First-principles data

rVV10 run on Br4CaGe [C2/m, No. 12], constrained to the CaGeCl4 lattice finished: calculated energy gap = 2.29 eV
MS-PBEl run on MgHfSe3 (magnesium hafnium selenide) [R-3, No. 148] finished: calculated energy gap = 1.53 eV
revPBE0 run on NaScMnCl6 [P312] finished: calculated energy gap = 5.48 eV
HSE03 run on CaCuC2 (calcium copper carbide) [Amm2, No. 38] finished: calculated energy gap = 0.00 eV
HSE06 run on CaFHO [Pmn21, No. 31] finished: calculated energy gap = 6.94 eV
HSE06 run on fcc iridium, +1.6% biaxial (111) strain at constant perpendicular cell length finished: calculated energy gap = 0.00 eV [observed: unstrained Ir (Fm-3m): band gap = 0 eV (a metal, no gap)]
HSE06 run on Ag3As11 (silver arsenide) [Cm, No. 8] finished: calculated energy gap = 0.86 eV
HSE06 run on ordered In0.75Ga0.25As [P-4m2, No. 115], (110) plane strained biaxially by +1.5% finished: calculated energy gap = 0.36 eV [observed: unstrained In0.75Ga0.25As (alloy, F-43m): band gap = 0.57 eV (12 K, band-to-band photoluminescence peak)]
HSE03 run on AgSn2Te3 (silver tin telluride) [Immm, No. 71] finished: calculated energy gap = 0.00 eV
HSE06 run on ZrSn2O6 (zirconium tin oxide) [P-31m, No. 162] finished: calculated energy gap = 4.97 eV
PBEsol run on indium niobate [F-43m, No. 216], constrained to the YNbO4 lattice finished: calculated energy gap = 3.92 eV
MS1 run on SrZrSe2 (strontium zirconium selenide) [P63/mmc, No. 194] (remark: doubtful: so small a gap may close between the k-points) finished: calculated energy gap = 0.02 eV